First-principles data

compound & symmetry & theory & atomic volume [Å3/atom] & experimental value \\
\hline
Fe2Br3Cl3 & R32 & r2SCAN+U+rVV10 & 23.4 & - \\
NaCsO & #129 & HSE06 & 22.4 & - \\
Ca3Ir3Ge5 & R3m & r2SCAN & 20.9 & - \\
AlCo$_{4}$Sc$_{3}$ & #166 & r2SCAN & 14.2 & - \\
Li$_{5}$NBr$_{2}$ & #71 & r2SCAN & 17.2 & - \\
PdNa$_{2}$As$_{2}$ & #63 & r2SCAN+rVV10 & 22.3 & - \\
ZrSiSb & #63 & r2SCAN & 20.7 & - \\
Mg2BeN2 & Ibam & HSEsol & 8.9 & - \\
La3MnAsO3Te & P4/nmm & r2SCAN & 21.0 & - \\
TiNa$_{2}$O$_{3}$ & #15 & r2SCAN & 13.2 & - \\
CsRb3S2 & P21/m & r2SCAN+rVV10 & 35.2 & - \\
SbF$_{3}$ & #160 & r2SCAN+D3 & 16.3 & SbF3 (Ama2): volume 16.76 Å³/atom (diffraction) \\